First-principles data

Formula, Space group, System, Theory, Remark, Result, measured
zinc-blende scandium mononitride, -, -, r2SCAN, -, V/N 15 Å^3/atom, ScN (Fm-3m): volume 10.94 Å³/atom (diffraction)
zinc silicon nitride, "P21/c, monoclinic", -, LDA, -, calculated smallest direct gap 3.680 eV, -
ordered Sn0.1Si0.4Ge0.5, "I-4m2, tetragonal", "-3.6% (001) biaxial strain, out-of-plane dimension fixed", PBE, -, lowest zone-center optical phonon frequency (negative if imaginary) 44.24 cm^-1, -
ordered Cd0.5Hg0.5I2, "P-4m2, tetragonal", -, PET-OMat-S+D3(BJ) (machine-learned potential), -, Voigt–Reuss–Hill shear modulus 5.84 GPa; Young's modulus (Voigt–Reuss–Hill average) 15.37 GPa; elastic stiffness constant C11 30.64 GPa; elastic stiffness constant C12 5.02 GPa; elastic stiffness constant C13 10.74 GPa; elastic stiffness constant C33 14.96 GPa, -
silver indium tungstate, "P2/c, monoclinic", -1.6% (001) biaxial strain, PBEsol, -, V/N 12 Å^3/atom, unstrained AgInW2O8 (P2/c): volume 12.95 Å³/atom (diffraction)
Ta7WC6Si2, "Cm, monoclinic", under uniaxial strain of +1.6% in the [001] direction, MACE-MPA-0 (machine-learned potential), -, V/N 13 Å^3/atom, -
rock-salt lead(II) telluride, -, under an applied pressure of 2 GPa, RPBE, -, V/N 35 Å^3/atom, PbTe (Fm-3m) at ambient pressure: volume 29.18 Å³/atom (diffraction)
intermetallic RbPdIn, "F-43m, cubic", under an applied pressure of 1.5 GPa, MS2, -, V/N 29 Å^3/atom, -
Ru2B3C, "Pmn21, orthorhombic", -, PW91, doubtful: it includes the strain energy of another functional's geometry, ΔHf 0.0 eV/atom, -
ordered InSe0.5S0.5, "P63mc, hexagonal", -, PBE+D3(BJ), -, electron band mass 0.11 m_e, -
ordered Ta0.5Nb0.5Ga3, "P4/mmm, tetragonal", -, r2SCAN, -, unit-cell edge length a 3.790 Å; c 8.690 Å; crystallographic density Dx 9.211 g/cm³; ⟨dNN⟩ 2.680 Å; distance from tantalum to the closest atom in its first coordination shell 2.680 Å; longest Ta bond length in the first coordination shell 2.879 Å, -
In5BN4P2, "P3m1, trigonal", -1% (0001) biaxial strain, PBEsol, -, V/N 16 Å^3/atom, -